## 4Hb-TaS₂, (0001) biaxial strain, ε = -1%
HSE06+D3(BJ) results
cell volume per atom: 18 Å3/atom
experimental value: unstrained TaS2 (Fmm2): volume = 35.06 Å³/atom (diffraction)

## CdIn2SiP4 in I-42m
PET-OMAD-S (machine-learned potential) results
cell volume per atom: 23 Å3/atom

## Ag1 Pd2 Sr2 in Immm, #71
HSE03 results
cell volume per atom: 25 Å3/atom

## In1 Ti2 Zn1 in P4/mmm, #123
hybrid DFT (HSE06) results
cell volume per atom: 17 Å3/atom

## Al2 B3 N5 in R3m, #160, (0001) biaxial strain, ε = -0.75%
r2SCAN+D3(BJ) results
cell volume per atom: 8 Å3/atom

## O6 Sr1 Ta2 in P4/mmm, #123
DFT (PBEsol) results
cell volume per atom: 14 Å3/atom
experimental value: O6 Sr1 Ta2 (Pnma): volume = 13.12 Å³/atom (diffraction)

## Ba1 Hg1 P2 Sr1 in Cmc2₁, #36
MS-B86bl results
cell volume per atom: 29 Å3/atom

## Re1 W2 in Cmmm, #65
DFT (PBEsol) results
cell volume per atom: 15 Å3/atom

## TaRuRhCu in Pmmm
HISS results
cell volume per atom: 14 Å3/atom

## Ba2 H2 Se1 in I4/mmm, #139, (100) biaxial strain, ε = -1%
r2SCAN+D3(BJ) results
cell volume per atom: 24 Å3/atom

## C1 N1 Si1 Zr1 in R3m, #160
r2SCAN+rVV10 results
cell volume per atom: 10 Å3/atom

## In2Al2PAs3 in P-4m2
DFT (LDA) results
cell volume per atom: 24 Å3/atom

## PbSe2 in I4/mcm
GFN1-xTB (tight binding) results
cell volume per atom: 23 Å3/atom

## L10 CrPt in P4/mmm
HSE12 results
cell volume per atom: 15 Å3/atom

## ZrNbAlC in P-6m2
DFT (PBEsol) results
cell volume per atom: 15 Å3/atom

## C1 Hf1 S1 Zr1 in P6̄m2, #187
rSCAN results
cell volume per atom: 15 Å3/atom